First-principles data

Calculations on ScInN2 (scandium indium nitride) (space group No. 123) (+2% strain applied along the [001] axis) with SevenNet-0 (machine-learned potential) yield a volume of 12.4 Å3/atom.
Calculations on O3SiZn (space group No. 12) (ε_biax = -1.6% in the (010) plane) with CHGNet 0.3.0 (machine-learned potential) yield a volume of 9.6 Å3/atom. Measurements on unstrained O3SiZn (C2/c) find a volume of 11.05 Å³/atom (diffraction).
With DFT-PBEsol, we obtain for intermetallic AgCu2Ga (space group No. 216) a volume of 13.6 Å3/atom.
With DFT-PBEsol, we obtain for VWC (vanadium tungsten carbide) (space group No. 31) a volume of 11.5 Å3/atom.
With PET-OMat-S+D3(BJ) (machine-learned potential), we obtain for Li2TaNbO6 (lithium tantalum niobium oxide) (space group No. 148) (under 8 GPa) a volume of 10.2 Å3/atom.
Calculations on LaB6 (lanthanum boride) (space group No. 221) (+0.75% strain applied along the [001] axis) with PBEsol+D3(BJ) yield a volume of 9.9 Å3/atom. In experiments on unstrained LaB6 (Pm-3m), the volume is 10.26 Å³/atom (diffraction).
With PET-OMAD-S (machine-learned potential), we obtain for HfTiN2 (hafnium titanium nitride) (space group No. 123) a volume of 10.4 Å3/atom.
Calculations on GeMnO6Sr2 (space group No. 164) with DFT-PBEsol (remark: not the ground state) yield a volume of 12.4 Å3/atom.
With DFT-r2SCAN, we obtain for CCrNRu (space group No. 186) (under 5 GPa) a volume of 9.0 Å3/atom.
Calculations on YScGa2O6 (yttrium scandium gallium oxide) (space group No. 14) with DFT-PBEsol yield a volume of 11.7 Å3/atom.
With DFT-PBEsol, we obtain for Ge2Sb2SeTe4 (space group No. 8) (ε_biax = -0.8% in the (001) plane) a volume of 28.5 Å3/atom.
With SevenNet-l3i5 (machine-learned potential), we obtain for FeCo3 (space group Pmm2) (-3% biaxial strain in the (010) plane) a volume of 10.5 Å3/atom.